First-principles data

Task: estimate the HSE result for Pd2Al (space group I4/mcm).
Answer: enthalpy of formation -0.87 eV/atom

Q: What does HSE give for BeAs2 (space group C2/c) (+0.8% biaxial strain in the (001) plane)?
A: The longest center-to-vertex distance in the As coordination polyhedron is 2.437 Å and the out-of-plane strain ε⊥ for the (001) orientation is -0.571 %.

Task: estimate the GGA-PBEsol result for RhAl2Cu2 (space group P4/m).
Answer: volume 12.9 Å³ per atom

Q: What does SevenNet-l3i5 (machine-learned potential) give for YSi2 (space group P6/mmm) (uniaxial strain ε = -2% along [0001])?
A: The E_strained − E_unstrained is 2.726 meV/atom and the uniaxial stress (tension positive) is -2.256 GPa.

Task: estimate the GGA-PBEsol result for Hf2ZrPd4Ge2Si2 (space group Immm) (on the lattice of Hf2ZrNi4Ge2Si2).
Answer: DOS near EF (about ±0.4 eV) 0.263 states/eV per atom, GH 127.9 GPa, polycrystalline Young's modulus (Hill) 336.8 GPa, isotropic Poisson ratio (VRH) 0.317, polycrystalline longitudinal sound velocity 6.437 km/s and polycrystalline shear wave velocity 3.335 km/s

Task: estimate the DSH result for CH3Cl3Sn (space group Pnma) (at 4 GPa).
Answer: calculated min. direct gap 6.368 eV

Task: estimate the PBEsol+SOC result for CaPdSb (space group P6_3/mmc) (remark: doubtful: it includes the strain energy of another functional's geometry).
Answer: enthalpy of formation -0.85 eV/atom

Task: estimate the HSE result for LaCdPS (space group R-3m) (applied [0001]–[1-100] shear of +5.4%).
Answer: calculated min. direct gap 1.256 eV

Task: estimate the GGA-PBEsol result for Fe14AlSn (space group Cmmm) (biaxial ε∥ = +2%, (010) plane).
Answer: unit-cell edge length a 5.933 Å, lattice parameter b 7.879 Å, c lattice constant 8.129 Å, density 8.106 g/cc, mean nearest-neighbour (NN) spacing 2.441 Å and shortest Al–neighbor distance in the first coordination shell 2.466 Å

Q: What does N12 give for rock-salt BaO (space group Fm-3m)?
A: The GH is 37.11 GPa, the polycrystalline Young's modulus (Hill) is 95.57 GPa, the single-crystal elastic constant C11 is 124.9 GPa, the single-crystal elastic constant C12 is 50.04 GPa and the single-crystal elastic constant C44 is 36.90 GPa.
In the lab, BaO (Fm-3m) shows a shear modulus of 36.7 GPa, a C11 of 126.1 GPa (experimental value quoted from Madelung's handbook), a C12 of 50 GPa and a C44 of 34 GPa (NaCl structure).

Q: What does r²SCAN give for ScAuCd (space group P4/mmm)?
A: The volume is 19.6 Å³ per atom.

Task: estimate the PBE+U result for Sr2Ca2Cr3O10 (space group I4/mmm).
Answer: unit-cell edge length a 3.885 Å and c lattice constant 26.89 Å

Q: What does DFT-LDA give for Cr3Si-type Nb3Si (biaxial ε∥ = +1.2%, (111) plane)?
A: The volume is 16.1 Å³ per atom.
Experimentally, unstrained Nb3Si (Pm-3m) has a volume of 18.79 Å³/atom (diffraction).

Task: estimate the WC result for ZrTi2NiSi4 (space group Pm) (biaxial ε∥ = -3.6%, (001) plane).
Answer: DOS near EF (about ±0.2 eV) 0.570 states/eV per atom

Q: What does r²SCAN give for MgZn2SSe2 (space group Cmc2_1)?
A: The harmonic mean of the directional hole effective masses is 0.465 mₑ.

Q: What does r²SCAN give for CrRh2Te4 (space group C2/m) (biaxial ε∥ = -2%, (100) plane)?
A: The DOS near EF (about ±0.2 eV) is 0.472 states/eV per atom, the degree of spin polarisation around EF is -7.91 % and the maximum local spin moment is 3.346 μB.